First-principles data

## AlAg (space group No. 187), +2.4% uniaxial strain along [0001]
DFT-LDA results
remark: doubtful
DOS within ~0.2 eV of E_F: 0.280 states/eV per atom

## CaCO3 (space group Pnma), +0.8% biaxial strain in the (001) plane
DFT (r2SCAN) results
E_strain: 0.327 meV per atom
mean biaxial stress (tension positive): 0.706 GPa

## BaCaF2Cl2 (space group P4mm), +1.6% uniaxial strain along [001], other dimensions held
DFT-LDA results
remark: without LO-TO splitting
ω_max(Γ): 318 1/cm

## spinel Ga2MgO4 (space group No. 227), +2% biaxial strain in the (001) plane, other dimensions held
DFT (PBE) results
E_strain: 8.583 meV per atom
mean biaxial stress (tension positive): 6.434 GPa

## Cs3HI2 (space group No. 123)
PBE+D3 results
formation energy: -1.19 eV/atom

## AlGa2As3 (space group No. 44)
HSEsol results
calculated bandgap: 1.67 eV

## ErLiSe2 (space group No. 166), -1.2% biaxial strain in the (0001) plane
DFT (PBE) results
unit-cell parameter a: 4.035 angstrom
lattice parameter c: 19.37 angstrom
ρ_calc: 6.059 g/cc
average distance from each atom to its closest neighbor: 2.827 angstrom
shortest Er–X distance (X in the first shell): 2.849 angstrom
longest Er bond length in the first coordination shell: 2.849 angstrom

## BiFeI (space group No. 31), -2.25% uniaxial strain along [001]
DFT (PBEsol) results
DOS within ~0.2 eV of E_F: 0.837 states/eV per atom
spin polarisation of the electronic states near the Fermi level: -48.21 %
maximum local spin moment: 1.763 μ_B

## AlLaPbO4 (space group No. 107)
DFT (PBEsol) results
formation energy: -2.69 eV/atom

## NiPtGeSi (space group No. 6), -1.5% biaxial strain in the (001) plane
PET-OMat-S (machine-learned potential) results
volume: 14.3 Å³/atom

## hexagonal close-packed Ca
DFT (r2SCAN) results
calculated bandgap: 0.00 eV
experiment: Ca (phase not stated): band gap 0 eV (metallic, no gap)

## GaYSb2 (space group P3m1)
DFT-LDA results
volume: 33.2 Å³/atom

## ordered InP0.5As0.5 (space group No. 160), +2% uniaxial strain along [11-20]
MACE-MPA-0 (machine-learned potential) results
E_strain: 2.274 meV per atom
σ (uniaxial, tension positive): 1.288 GPa

## H2NiO2 (space group P-3m1), +0.75% biaxial strain in the (0001) plane
r2SCAN+rVV10 results
volume: 7.5 Å³/atom
experiment: unstrained H2NiO2 (P-3m1): volume 7.80 Å³/atom (293 K, diffraction)

## SeMoO6, two-dimensional crystal, on the lattice of WMoO6
DFT (PBEsol) results
average distance from each atom to its closest neighbor: 1.744 angstrom
thickness d from the bottommost to the topmost atom: 6.418 angstrom
avg. NN distance at the Se site (5 neighbors): 1.920 angstrom

## TiSi2O6 (space group No. 21), -1% biaxial strain in the (001) plane
DFT (PBE) results
E_strain: 1.222 meV per atom
mean biaxial stress (tension positive): -1.087 GPa

## Sb3GaSe2Te4, two-dimensional crystal
DFT (PBE) results
conduction band minimum below the vacuum level: 4.31 eV

## KO3Br (space group No. 160), -2% biaxial strain in the (0001) plane
DFT (PBE) results
unit-cell parameter a: 5.928 angstrom
lattice parameter c: 8.984 angstrom
ρ_calc: 3.043 g/cc
average distance from each atom to its closest neighbor: 1.926 angstrom
shortest Br–X distance (X in the first shell): 1.691 angstrom
longest Br bond length in the first coordination shell: 1.691 angstrom
experiment: unstrained KO3Br (R3m): a = 6.014, c = 8.156 Å, density 3.24 g/cm³

## ordered HfSe1.5S0.5, two-dimensional crystal, +1.6% uniaxial strain along a shortest lattice vector
PET-OMAD-S (machine-learned potential) results
E_strain: 1.890 meV per atom
uniaxial stress as force per unit width (positive for tension): 0.962 N/m

## Ni2PdCoSi8 (space group No. 8), -0.8% biaxial strain in the (010) plane
DFT (r2SCAN) results
DOS within ~0.4 eV of E_F: 0.179 states/eV per atom
E_strain: 1.690 meV per atom
mean biaxial stress (tension positive): -2.444 GPa

## MnFePd3Ni3 (space group Amm2), +3% biaxial strain in the (001) plane
PET-OMat-S (machine-learned potential) results
volume: 13.4 Å³/atom

## Al3Cu2AgO6 (space group No. 12)
DFT (r2SCAN) results
calculated bandgap: 2.06 eV

## Ru2IrAg (space group Pmm2)
PET-OMAD-S (machine-learned potential) results
remark: without LO-TO splitting
ω_max(Γ): 251 1/cm

## Ir4Ni4Ge3Si5 (space group Pm)
MACE-MPA-0 (machine-learned potential) results
VRH shear modulus G: 73.36 GPa
Young's modulus (Voigt–Reuss–Hill average): 192.0 GPa